With DFT (LDA), we obtain for ordered In₀.₈Ga₀.₂N(100) (Imm2) (6.9 Å thick) an ionization potential of 5.56 eV.

Calculations on a (110) thin film of Rb₂TeO₂F₄ (approximately 10 Å in thickness, {10-10}-oriented in the parent hexagonal frame, thallium in place of the outermost rubidium) with HISS yield an ionization potential of 7.77 eV.

Calculations on HgAsP(11-20) (R3m) (10.2 Å thick) with DFT (LDA) yield an ionization potential of 4.79 eV.

Calculations on a free-standing 2D crystal of As₂S₂Se (P2₁/c) (1L) with HISS yield an ionization potential of 6.56 eV.

Calculations on Na₅InS₄(001) (P2₁/m) (15.6 Å thick) with HISS yield an ionization potential of 5.19 eV.

Calculations on Cs₂SeF₄Cl₂(101) (I4/m) (5.8 Å thick) with DFT-r2SCAN yield an ionization potential of 6.18 eV.

Calculations on Cs₂TeCl₄Br₂(100) (I4/mmm) (15.1 Å thick) with HISS yield an ionization potential of 7.00 eV.

Calculations on a sheet of NiSe2 with HSEsol yield an ionization potential of 5.09 eV.

Calculations on the (11-20) surface of MgBe2P2 (P-3m1) (12.7 Å film) with DFT-HSE06 yield an ionization potential of 5.05 eV.

Calculations on Cs₅F₄Cl(110) (C2/m) (8.1 Å thick) with DFT (LDA) yield an ionization potential of 5.26 eV.

Calculations on ordered CdS₀.₅Te₀.₅(11-20) (R3m) (8.7 Å thick) with WC yield an ionization potential of 5.48 eV.

With DFT-r2SCAN, we obtain for Ga₂AlSb₃(100) (Cmc2₁) (6.5 Å thick) an ionization potential of 5.21 eV.

With HISS, we obtain for a (10-11) thin film of SiO₂ (thickness of about 14 Å, with substitution of the outermost O by S) an ionization potential of 7.65 eV.

With SCAN+rVV10, we obtain for K₂NaI₃(100) (Immm) (7.2 Å thick) an ionization potential of 5.46 eV.

With DFT-HSE06, we obtain for the (010) surface of Cs2HOCl (P21/m) (9.3 Å film) an ionization potential of 5.69 eV.

With r2SCAN+rVV10, we obtain for a free-standing 2D crystal of ZrSe₂ (P6₃mc) (3-layer) (remark: doubtful) an ionization potential of 6.00 eV. When ZrSe2 (P-3m1) is measured, the ionisation energy is 6.12 eV (single crystal, (001) face, photoemission).

Calculations on the (110) surface of CdSnHg2Se4 (Pmn21) (11.4 Å film) with DFT-r2SCAN yield an ionization potential of 5.11 eV.

Calculations on the (100) surface of K3F2Br (Immm) (6.4 Å film) with DFT-r2SCAN yield an ionization potential of 4.93 eV.

With rev-vdW-DF2, we obtain for a free-standing 2D crystal of ordered PtS₁.₅Se₀.₅ (C2/m) (1L) an ionization potential of 6.26 eV.

Calculations on the (100) face of avogadrite (KBF₄) (13.0 Å thick) with DFT-r2SCAN yield an ionization potential of 8.38 eV.

With DFT-PBEsol, we obtain for ZrS₂(001) (Fd-3m) (5.1 Å thick) an ionization potential of 5.98 eV. In the lab, ZrS2 (P-3m1) shows an ionisation energy of 6.9 eV (single crystal, (001) face, photoemission threshold).

With r2SCAN+D4+SOC, we obtain for HgZn₂SSe₂(010) (Cm) (8.0 Å thick) an ionization potential of 5.90 eV.

Calculations on the neutral Vac_O defect (next to 1 U) in a sheet of UB₂O₆ (simulation box of 27 atoms) with DFT-r2SCAN (remark: doubtful) yield an ionization potential of 5.66 eV.

Calculations on the neutral Vac_S defect (3-fold site) in a sheet of Sb₂STe₂ (simulation box of 40 atoms) with DFT-PBEsol (remark: doubtful) yield an ionization potential of 4.82 eV.